DFT results

| Formula | Space group | Case | experimental value | Functional | Computed band gap [eV] |
|---|---|---|---|---|---|
| VTaO₄ | Cmc2₁ | - | - | HSE03 | 3.24 |
| TiPdSi₂ | P2₁/m | biaxially strained by +0.8% in the (100) plane | - | PBE | 0.00 |
| TaGa3 | I4/mmm | at 9 GPa | - | PBE | 0.00 |
| AgGaO₂ | P4/mmm | - | AgGaO2 (R-3m): optical gap = 2.4 eV (powder, optical onset) | LDA | 0.00 |
| Ca₂ZrTiO₆ | Amm2 | - | - | revPBE | 2.87 |
| Sc₂Ge₂Te₅ | P-3m1 | uniaxial [11-20] strain of +1%, laterally clamped | - | rev-vdW-DF2 | 0.67 |
| Li₂CaGeO₄ | I-42m | biaxially strained by -0.5% in the (001) plane | - | GW (G₀W₀@PBE) | 6.74 |
| Ge₃Si₃N₈ | Cc | at a pressure of 10 GPa | - | r²SCAN | 4.44 |
| delafossite AgInO₂ | - | biaxially strained by -3.6% in the (10-10) plane | unstrained AgInO2 (R-3m): optical gap = 1.9 eV (optical onset) | LDA | 0.45 |
| Na₄PbCTe | R3m | - | - | PBE | 0.93 |
| TiSe | P63/mmc | -2.4% biaxial strain in the (0001) plane | - | PBEsol | 0.00 |
| CsSrCl3 | P1 | - | - | PBE0@PBE | 7.02 |